{"formula": "ZrSi₂O₆", "sg": "#15", "xc": "rigid-ion Morse (force field)", "V/N [Å3/atom]": 13}
{"formula": "InSn₃", "sg": "#225", "case": "+0.8% strain applied along the [111] axis", "xc": "GGA-PBEsol", "V/N [Å3/atom]": 26}
{"formula": "SrAl₂ZrO₆", "sg": "#123", "xc": "PET-MAD-S 1.6+D3(BJ) (machine-learned potential)", "V/N [Å3/atom]": 10}
{"formula": "fcc aluminum", "case": "at 16 gigapascals", "experiment": "Al (Fm-3m) at ambient pressure: volume = 16.60 Å³/atom (diffraction)", "xc": "EAM (force field)", "V/N [Å3/atom]": 14}
{"formula": "ordered Ba₀.₅Ca₀.₅ZrO₃", "sg": "#25", "xc": "GGA-PBEsol", "V/N [Å3/atom]": 14}
{"formula": "niggliite (PtSn)", "experiment": "volume = 19.81 Å³/atom (diffraction)", "xc": "r²SCAN", "V/N [Å3/atom]": 20}
{"formula": "ordered Ge₂.₅Si₀.₅N₄", "sg": "#6", "case": "-1% strain applied along the [001] axis", "xc": "MACE-MPA-0 (machine-learned potential)", "V/N [Å3/atom]": 12}
{"formula": "zirconium germanate", "sg": "#115", "experiment": "ZrGeO4 (I41/a): volume = 10.41 Å³/atom (diffraction)", "xc": "MACE-MPA-0 (machine-learned potential)", "V/N [Å3/atom]": 11}
{"formula": "CaCO3", "sg": "Pnma", "case": "+1.6% biaxial strain in the (001) plane", "experiment": "unstrained CaCO3 (Pnma): volume = 12.53 Å³/atom (diffraction)", "xc": "SevenNet-0+D3(BJ) (machine-learned potential)", "V/N [Å3/atom]": 13}
{"formula": "TiTaO₄", "sg": "#115", "case": "at 16 gigapascals", "xc": "GGA-PBEsol", "V/N [Å3/atom]": 9}
{"formula": "Fe3Ni2", "sg": "Fmmm", "xc": "PET-OMat-S (machine-learned potential)", "V/N [Å3/atom]": 11}
{"formula": "CrNi2B3", "sg": "Amm2", "xc": "GGA-PBEsol", "V/N [Å3/atom]": 8}